Simulation summary

MgMn3F8 (Immm) / HSE06 / largest local magnetic moment (spin contribution): 4.654 μ_B
alpha-quartz SiO2 (P3121) / PBEsol / average volume per atom: 12.9 Å3/atom [expt.: volume 12.58 Å³/atom (diffraction)]
NbWMo₂S₈ (Cm, #8), +2.4% uniaxial strain along [010] / LDA (remark: doubtful: the average over energy may be far from the value at the Fermi level itself, and can even change the other way) / D(E) averaged from about 0.4 eV below to about 0.4 eV above EF: 0.230 states/eV per atom
CaHfMn₄Si₄ (C2/m, #12) / PET-OMat-S (machine-learned potential) / GH: 69.12 GPa / VRH-averaged elastic modulus E: 177.0 GPa
Ti₅NbN₆ (P-3m1, #164) / GFN1-xTB (tight binding) / average volume per atom: 8.6 Å3/atom
Ga4Se3S, sheet / PBE (remark: doubtful) / orientationally averaged effective hole mass (harmonic average): 2.717 mₑ
Föppl-structure LiO, +0.5% uniaxial strain along [11-20] / GW (G0W0 from PBE) / calculated min. direct gap: 5.319 eV [expt.: unstrained LiO (P63/mmc): optical gap 3.0 eV (powder, 295 K, UV/Vis diffuse reflectance)]
SnSi2Ge3 (Cm), Imm2 order / MACE-MPA-0 (machine-learned potential) / average volume per atom: 23.8 Å3/atom